## antiperovskite Cr3GaN [Pm-3m]
PBE results
heat of formation: -0.22 eV per atom

## zinc-blende CdS [F-43m]
MACE-MPA-0 (machine-learned potential) results
remark: doubtful: it includes the strain energy of another functional's geometry
heat of formation: -0.64 eV per atom
expt.: formation enthalpy -147.6 kJ/mol (powder, 298 K, oxide melt drop solution calorimetry)

## PtNiSi2 [Pmn21]
WC results
heat of formation: -0.61 eV per atom

## tetragonal strontium hafnate
r2SCAN results
remark: doubtful: it includes the strain energy of another functional's geometry
heat of formation: -3.74 eV per atom
expt.: SrHfO3 (Pnma): formation enthalpy -1784 kJ/mol (298 K, Kubaschewski's thermochemical tables)

## AlTa [P-6m2]
rSCAN results
heat of formation: -0.22 eV per atom
expt.: AlTa (phase not stated): formation enthalpy -19.2 kcal/mol (298 K)

## NbWP2Cl2 [P-6m2]
r2SCAN results
remark: doubtful: it includes the strain energy of another functional's geometry
heat of formation: -0.02 eV per atom

## L10 NiFe [P4/mmm]
LDA results
remark: doubtful: it includes the strain energy of another functional's geometry
heat of formation: 0.01 eV per atom

## EuY2ReC7 [Cmcm]
PBE+U results
heat of formation: 0.47 eV per atom

## SnMg2SiO6 [R3]
r2SCAN results
heat of formation: -2.60 eV per atom

## TaReS2Se2 [P3m1]
AM05 results
remark: doubtful: it includes the strain energy of another functional's geometry
heat of formation: -0.57 eV per atom

## HfSiN2O [Cc]
PBEsol results
heat of formation: -1.88 eV per atom

## PbVCSn [P3m1]
PBE results
remark: doubtful: it includes the strain energy of another functional's geometry
heat of formation: 0.39 eV per atom

## Mn3Zn2Tl [P4/mmm]
PET-OMat-S (machine-learned potential) results
heat of formation: 0.22 eV per atom

## Pb2ScNbO6 [P4/mmm]
rSCAN results
heat of formation: -2.48 eV per atom

## TaZrSi [Pnma]
SCAN results
remark: doubtful: it includes the strain energy of another functional's geometry
heat of formation: -0.75 eV per atom

## GeTiCSn [P3m1]
AM05 results
heat of formation: 0.50 eV per atom

## In4Al4N5P3 [Pm]
PBE results
heat of formation: -0.35 eV per atom

## wurtzite InAs [P63mc]
SCAN results
remark: doubtful: it includes the strain energy of another functional's geometry
heat of formation: -0.32 eV per atom
expt.: InAs (F-43m): formation enthalpy -58.6 kJ/mol (298 K)

## CoAl [P4/nmm]
PBE results
remark: doubtful: it includes the strain energy of another functional's geometry
heat of formation: -0.24 eV per atom
expt.: CoAl (CsCl type, Pm-3m): formation enthalpy -26.4 kcal/mol

## SnBi2Au3 [C2/m]
PBEsol results
heat of formation: 0.04 eV per atom

## ZnSiSb2 [P4/mmm]
PBEsol results
heat of formation: 0.34 eV per atom

## NbZr3C4 [R-3m]
MACE-MPA-0 (machine-learned potential) results
heat of formation: -0.81 eV per atom

## AlLiCs2H6 [Fm-3m]
PBEsol results
heat of formation: -0.29 eV per atom

## Ag2H2OS [Pm]
PBE results
remark: doubtful: it includes the strain energy of another functional's geometry
heat of formation: -0.22 eV per atom

## FeHf6TeS [P-6]
LDA results
remark: doubtful: it includes the strain energy of another functional's geometry
heat of formation: -0.66 eV per atom

## Sn2Ge5Pb [P3m1]
LDA results
heat of formation: 0.11 eV per atom

## ZrHfGe2O8 [C222]
PBE results
heat of formation: -2.47 eV per atom

## ReMoS4 [P-6m2]
LDA results
remark: doubtful: it includes the strain energy of another functional's geometry
heat of formation: -0.76 eV per atom

## Au5Pt3 [P4mm]
PBE results
heat of formation: 0.03 eV per atom

## TiScO3 [R-3c]
MACE-MPA-0 (machine-learned potential) results
heat of formation: -3.16 eV per atom

## CuLuSbI [P3m1]
PBEsol results
heat of formation: -0.33 eV per atom

## Ga4As3Bi [P-4m2]
PBE results
heat of formation: -0.22 eV per atom